| crystal | symmetry | functional | V/N [A^3/atom] | lab value |
|---|---|---|---|---|
| MgGa2Al2 | I4/mmm | DFT-PBEsol | 18.6 | - |
| MgVO3 | Cmcm | PET-OMat-S+D3(BJ) (machine-learned potential) | 14.2 | MgVO3 (Cmmm): volume = 13.88 Å³/atom (diffraction) |